Calculated properties

Within HSE06@PBE, AlGa3P2As2 [Amm2, orthorhombic] (+2.4% uniaxial strain along [010]) is found to have a theoretical smallest direct gap of 1.632 eV.

Within PET-OMAD-S (machine-learned potential), a 2D form of GaIn3Se3S (-1.5% biaxial strain in its plane) is found to have an energy relative to the unstrained cell of 3.561 meV/atom and a mean in-plane stress, positive in tension of -1.194 N/m.

In2NP [P-4m2, tetragonal] was studied in MACE-MPA-0 (machine-learned potential), where its volume equals 20 Å³ per atom.

Within MACE-MPA-0 (machine-learned potential), WHfCGe [R3m, rhombohedral] is found to have a volume of 15 Å³ per atom.

Within PBEsol, NiHf6Sb2 [P-62m, hexagonal] (+0.5% biaxial strain in the (0001) plane) is found to have a volume of 20 Å³ per atom.

Within PBEsol, AgMo [P-6m2, hexagonal] is found to have a density of 10.67 g/cm³, a mean distance to the nearest neighbour of 2.738 Å, a lattice constant a of 2.738 Å, a lattice constant c of 4.887 Å and a mean distance from the Mo site to its 12 nearest neighbours of 2.824 Å.

Zn2Li [P63/mmc, hexagonal] was studied in PBE, where its volume equals 16 Å³ per atom.

Within AM05, ThGeTe [I4/mmm] (remark: doubtful) is found to have a density of states within about 0.2 eV of the Fermi level of 0.156 states/eV per atom.

Within PET-MAD-S 1.6 (machine-learned potential), NiPdGe2 [Pmn21, orthorhombic] (+1% uniaxial strain along [001]) is found to have a volume of 15 Å³ per atom.

Within r²SCAN, SnSi11 [C222, orthorhombic] is found to have a lattice constant a of 2.717 Å, a lattice constant b of 6.857 Å, a lattice constant c of 21.00 Å, a density of 3.630 g/cm³, a mean distance to the nearest neighbour of 2.494 Å and a shortest distance from Sn to its first shell of neighbours of 2.717 Å.

Ge5SiN8 [Pm] was studied in r²SCAN, where its mean electronic relative permittivity equals 4.747.

Within PBEsol, a 2D form of ReMoSe3S (+2.4% uniaxial strain along a shortest lattice vector) is found to have a work function of 4.2 eV.

Within PBEsol, Al2Cd [P-3m1, trigonal] is found to have an elastic constant C13 of 57.22 GPa, an elastic constant C33 of 87.44 GPa, an elastic constant C44 of 11.80 GPa, a Poisson's ratio (Hill average) of 0.401, a longitudinal speed of sound in a polycrystal of 4.273 km/s and a transverse speed of sound in a polycrystal of 1.740 km/s.

MgLiO2 [P4/mmm, tetragonal] (at 10 GPa) was studied in r2SCAN+D3(BJ), where its density of states within about 0.2 eV of the Fermi level equals 0.505 states/eV per atom and its mean Fermi velocity equals 3.581 10⁵ m/s.

ScNbGe2 [Pmn21] was studied in PBEsol, where its theoretical band gap equals 0.0 eV.

Within PBE+U, FeNi2LiO4 [P-421m, tetragonal] is found to have a theoretical gap between filled and empty bands at the mesh's k-points, which can be wider than the band gap (0 if under 0.1 eV) of 1.59 eV.

Within GFN1-xTB (tight binding), Sn2Ge5Si [P3m1, trigonal] is found to have a volume of 26 Å³ per atom.

SnZrSe4 [P2/m, monoclinic] was studied in PBE+D3(BJ), where its energy of formation equals -0.8 eV per atom.

Within SevenNet-0 (machine-learned potential), AlRu8Ta3 [R3m, rhombohedral] is found to have a lowest optical phonon at the zone centre (negative if imaginary) of -78.70 cm⁻¹.

PbNbBa2O6 [P4/mmm, tetragonal] was studied in PBEsol, where its density equals 7.351 g/cm³, its mean distance to the nearest neighbour equals 2.225 Å, its lattice constant a equals 4.211 Å, its lattice constant c equals 8.545 Å and its mean distance from the Nb site to its 6 nearest neighbours equals 2.043 Å.

Within r²SCAN, RePdTe4 [P-3m1, trigonal] is found to have a density of states within about 0.2 eV of the Fermi level of 0.856 states/eV per atom.

Within SevenNet-l3i5 (machine-learned potential), alpha-Sn is found to have a volume of 37 Å³ per atom. Experimentally, it has a volume of 34.19 Å³/atom (diffraction).

Ge3Si [Cm, monoclinic] (-3% biaxial strain in the (001) plane) was studied in PET-MAD-S 1.6 (machine-learned potential), where its volume equals 21 Å³ per atom.

Within rVV10, YGe2GaSe5 [P3m1] is found to have a density of 5.192 g/cm³, a mean distance to the nearest neighbour of 2.757 Å, a lattice constant a of 4.020 Å, a lattice constant c of 15.97 Å and a mean distance from the Y site to its 6 nearest neighbours of 2.875 Å.